With r²SCAN, we obtain for hexagonal GeMn2 (P6_3/mmc) a dω/dP of the highest-frequency phonon of 6.0 cm-1/GPa, a Grüneisen constant of the highest-frequency vibration of 1.88, a smallest Gruneisen parameter of phonon modes at 50 cm-1 and above of -0.2 and a K of 85 GPa.

Calculations on L21 Co2FeGe with r²SCAN yield a dω/dP of the highest-frequency phonon of 2.6 cm-1/GPa, a Grüneisen constant of the highest-frequency vibration of 2.18, a smallest Gruneisen parameter of phonon modes at 50 cm-1 and above of 2.0 and a K of 210 GPa.

Calculations on cubic BiRhS (P2_13) with r²SCAN yield a dω/dP of the highest-frequency phonon of 3.1 cm-1/GPa, a Grüneisen constant of the highest-frequency vibration of 1.19, a smallest Gruneisen parameter of phonon modes at 50 cm-1 and above of 0.7 and a K of 119 GPa.

Calculations on Ti3Pt (Pm-3n) with r²SCAN yield a dω/dP of the highest-frequency phonon of 2.7 cm-1/GPa, a Grüneisen constant of the highest-frequency vibration of 1.41, a smallest Gruneisen parameter of phonon modes at 50 cm-1 and above of 1.03 and a K of 165 GPa.

Calculations on orthorhombic AlNi2Tm2 (Immm) with r²SCAN yield a dω/dP of the highest-frequency phonon of 5.4 cm-1/GPa, a Grüneisen constant of the highest-frequency vibration of 1.77, a smallest Gruneisen parameter of phonon modes at 50 cm-1 and above of 1.2 and a K of 104 GPa.

With r²SCAN, we obtain for tetragonal NiPt3 (P4/mmm) a dω/dP of the highest-frequency phonon of 2.4 cm-1/GPa, a Grüneisen constant of the highest-frequency vibration of 2.45, a smallest Gruneisen parameter of phonon modes at 50 cm-1 and above of 2.45 and a K of 252 GPa.

With r²SCAN, we obtain for tetragonal CuZr2 a dω/dP of the highest-frequency phonon of 3.0 cm-1/GPa, a Grüneisen constant of the highest-frequency vibration of 1.59, a smallest Gruneisen parameter of phonon modes at 50 cm-1 and above of 1.0 and a K of 114 GPa.

As measured, C3Mg2 (C2/m) has a bulk modulus of 103 GPa (powder, X-ray diffraction in a diamond anvil cell). With r²SCAN, we obtain for monoclinic C3Mg2 (C2/m) a dω/dP of the highest-frequency phonon of 6.8 cm-1/GPa, a Grüneisen constant of the highest-frequency vibration of 0.44, a smallest Gruneisen parameter of phonon modes at 50 cm-1 and above of 0.17 and a K of 113 GPa.

Calculations on Zr5Pt3 (P63/mcm) with r²SCAN yield a dω/dP of the highest-frequency phonon of 2.1 cm-1/GPa, a Grüneisen constant of the highest-frequency vibration of 1.25, a smallest Gruneisen parameter of phonon modes at 50 cm-1 and above of 1.1 and a K of 156 GPa.

Experimentally, Ga2O3 (R-3c) has a bulk modulus of 220 GPa (powder, synchrotron X-ray diffraction in a diamond-anvil cell). With r²SCAN, we obtain for alpha-Ga2O3 (R-3c) a dω/dP of the highest-frequency phonon of 4.6 cm-1/GPa, a Grüneisen constant of the highest-frequency vibration of 1.53, a smallest Gruneisen parameter of phonon modes at 50 cm-1 and above of 0.6 and a K of 234 GPa.

As measured, O4Sr2V (I4/mmm) has a bulk modulus of 135 GPa (powder, Vinet fit). Calculations on layered perovskite O4Sr2V with r2SCAN+U yield a dω/dP of the highest-frequency phonon of 4.0 cm-1/GPa, a Grüneisen constant of the highest-frequency vibration of 0.89 and a K of 131 GPa.

Calculations on ilmenite-type O3SnZn with r²SCAN yield a dω/dP of the highest-frequency phonon of 4.9 cm-1/GPa, a Grüneisen constant of the highest-frequency vibration of 1.28, a smallest Gruneisen parameter of phonon modes at 50 cm-1 and above of 0.44 and a K of 166 GPa.

With r²SCAN, we obtain for BaGdO2 (R-3m) a dω/dP of the highest-frequency phonon of 4.8 cm-1/GPa, a Grüneisen constant of the highest-frequency vibration of 1.30, a smallest Gruneisen parameter of phonon modes at 50 cm-1 and above of 1.3 and a K of 104 GPa.

Calculations on luzonite Ga3AlAs4 (P-43m) with r²SCAN yield a dω/dP of the highest-frequency phonon of 6.3 cm-1/GPa, a Grüneisen constant of the highest-frequency vibration of 1.28, a smallest Gruneisen parameter of phonon modes at 50 cm-1 and above of -1.1 and a K of 73 GPa.

With r²SCAN, we obtain for Ru2VGa (Fm-3m) a dω/dP of the highest-frequency phonon of 1.8 cm-1/GPa, a Grüneisen constant of the highest-frequency vibration of 1.81, a smallest Gruneisen parameter of phonon modes at 50 cm-1 and above of 1.81 and a K of 260 GPa.

With r2SCAN+U, we obtain for rhombohedral Cr3FeO8Zn2 (R-3m) a dω/dP of the highest-frequency phonon of 4.8 cm-1/GPa, a Grüneisen constant of the highest-frequency vibration of 1.39, a smallest Gruneisen parameter of phonon modes at 50 cm-1 and above of -0.32 and a K of 195 GPa.

With r²SCAN, we obtain for hexagonal F14Sr4Zn3 (P-62m) a dω/dP of the highest-frequency phonon of 6.7 cm-1/GPa, a Grüneisen constant of the highest-frequency vibration of 1.06, a smallest Gruneisen parameter of phonon modes at 50 cm-1 and above of -0.9 and a K of 78 GPa.

Calculations on cubic Ir2MgTi (Fm-3m) with r²SCAN yield a dω/dP of the highest-frequency phonon of 2.5 cm-1/GPa, a Grüneisen constant of the highest-frequency vibration of 1.52, a smallest Gruneisen parameter of phonon modes at 50 cm-1 and above of 1.52 and a K of 215 GPa.

Calculations on tetragonal Ni2Si2Zr (I4/mmm) with r²SCAN yield a dω/dP of the highest-frequency phonon of 5.1 cm-1/GPa, a Grüneisen constant of the highest-frequency vibration of 1.89, a smallest Gruneisen parameter of phonon modes at 50 cm-1 and above of 1.52 and a K of 183 GPa.

Calculations on Zr3Zn3N (Fd-3m) with r²SCAN yield a dω/dP of the highest-frequency phonon of 5.5 cm-1/GPa, a Grüneisen constant of the highest-frequency vibration of 1.43, a smallest Gruneisen parameter of phonon modes at 50 cm-1 and above of 1.0 and a K of 139 GPa.

With r2SCAN+rVV10, we obtain for orthorhombic AuK2Sb (Cmcm) a dω/dP of the highest-frequency phonon of 6.4 cm-1/GPa, a Grüneisen constant of the highest-frequency vibration of 0.70, a smallest Gruneisen parameter of phonon modes at 50 cm-1 and above of -0.2 and a K of 20 GPa.

Calculations on HgZnO2 (R-3m) with r²SCAN yield a dω/dP of the highest-frequency phonon of 5.0 cm-1/GPa, a Grüneisen constant of the highest-frequency vibration of 0.81, a smallest Gruneisen parameter of phonon modes at 50 cm-1 and above of 0.7 and a K of 107 GPa.

Calculations on tetragonal BaO2Y2 (I4/mmm) with r2SCAN+rVV10 yield a dω/dP of the highest-frequency phonon of 11.8 cm-1/GPa, a Grüneisen constant of the highest-frequency vibration of 0.82, a smallest Gruneisen parameter of phonon modes at 50 cm-1 and above of 0.15 and a K of 35 GPa.

Calculations on Cs2Sr2(CO3)3 (I213) with r²SCAN yield a dω/dP of the highest-frequency phonon of 12.7 cm-1/GPa, a Grüneisen constant of the highest-frequency vibration of 0.38, a smallest Gruneisen parameter of phonon modes at 50 cm-1 and above of 0.01 and a K of 45 GPa.

With r²SCAN, we obtain for PdP2 (C2/c) a dω/dP of the highest-frequency phonon of 5.2 cm-1/GPa, a Grüneisen constant of the highest-frequency vibration of 1.20, a smallest Gruneisen parameter of phonon modes at 50 cm-1 and above of -0.3 and a K of 107 GPa.

Calculations on orthorhombic MgNi2P (Pnma) with r²SCAN yield a dω/dP of the highest-frequency phonon of 4.7 cm-1/GPa, a Grüneisen constant of the highest-frequency vibration of 1.71, a smallest Gruneisen parameter of phonon modes at 50 cm-1 and above of 1.1 and a K of 146 GPa.

Calculations on monoclinic Al2Ga2GeO8 (C2/m) with r²SCAN yield a dω/dP of the highest-frequency phonon of 5.0 cm-1/GPa, a Grüneisen constant of the highest-frequency vibration of 1.02, a smallest Gruneisen parameter of phonon modes at 50 cm-1 and above of -0.39 and a K of 172 GPa.

Calculations on rhombohedral AgHf2O12P3 (R-3c) with r²SCAN yield a dω/dP of the highest-frequency phonon of 6.5 cm-1/GPa, a Grüneisen constant of the highest-frequency vibration of 0.67, a smallest Gruneisen parameter of phonon modes at 50 cm-1 and above of -20.1 and a K of 124 GPa.

With r2SCAN+rVV10, we obtain for tetragonal BaSr4Te5 (I4/mmm) a dω/dP of the highest-frequency phonon of 4.3 cm-1/GPa, a Grüneisen constant of the highest-frequency vibration of 1.10, a smallest Gruneisen parameter of phonon modes at 50 cm-1 and above of 0.2 and a K of 36 GPa.

Calculations on tetragonal Ga2MgSc2 (P4/mbm) with r²SCAN yield a dω/dP of the highest-frequency phonon of 5.4 cm-1/GPa, a Grüneisen constant of the highest-frequency vibration of 1.55, a smallest Gruneisen parameter of phonon modes at 50 cm-1 and above of 0.4 and a K of 75 GPa.

Calculations on hexagonal Ga2Ni3Y (P6/mmm) with r²SCAN yield a dω/dP of the highest-frequency phonon of 5.0 cm-1/GPa, a Grüneisen constant of the highest-frequency vibration of 2.38, a smallest Gruneisen parameter of phonon modes at 50 cm-1 and above of 0.8 and a K of 138 GPa.

Calculations on manganotapiolite (MnO6Ta2) with r2SCAN+U yield a dω/dP of the highest-frequency phonon of 4.4 cm-1/GPa, a Grüneisen constant of the highest-frequency vibration of 0.97, a smallest Gruneisen parameter of phonon modes at 50 cm-1 and above of -5.8 and a K of 195 GPa.